Simulation summary

K4Pb2BiSb3 (Cm) / vdW-DF2 / mean atomic volume: 46 Å³ per atom
Cu-Fe compound CuFe (Cmmm) / GGA-PBEsol / mean atomic volume: 11 Å³ per atom
YHfTaO₆ (yttrium hafnium tantalum oxide) (P4₂nm) / MACE-MPA-0+D3(BJ) (machine-learned potential) / mean atomic volume: 13 Å³ per atom
monoclinic Bi₂O₃ / GGA-PBEsol / mean atomic volume: 16 Å³ per atom; vs experiment: volume 16.51 Å³/atom (diffraction)
ordered CsPbBr₁.₅Cl₁.₅ (Cm) / r²SCAN+SOC / mean atomic volume: 36 Å³ per atom
In₂B₄As₃Sb₃ (P3m1) / PET-OMAD-S (machine-learned potential) / mean atomic volume: 20 Å³ per atom
scheelite-type VYO₄, -3% biaxial strain in the (100) plane / r2SCAN meta-GGA / mean atomic volume: 11 Å³ per atom; vs experiment: unstrained VYO4 (I41/amd): volume 13.28 Å³/atom (diffraction)
L10 RhV / r2SCAN meta-GGA / mean atomic volume: 13 Å³ per atom; vs experiment: volume 13.58 Å³/atom (diffraction)
Nb3Au2 (I4/mmm), -2.4% biaxial strain in the (001) plane / mBEEF / mean atomic volume: 17 Å³ per atom; vs experiment: unstrained Nb3Au2 (I4/mmm): volume 17.34 Å³/atom (diffraction)
AuAgSn (F-43m) / GGA-PBEsol / mean atomic volume: 22 Å³ per atom
Pd-Pt-Ag compound Pd₅PtAg₂ (P2/m) / r2SCAN meta-GGA / mean atomic volume: 15 Å³ per atom
Al₅Ga₂P₄Sb₃ (R3m) / PBE0+SOC / mean atomic volume: 24 Å³ per atom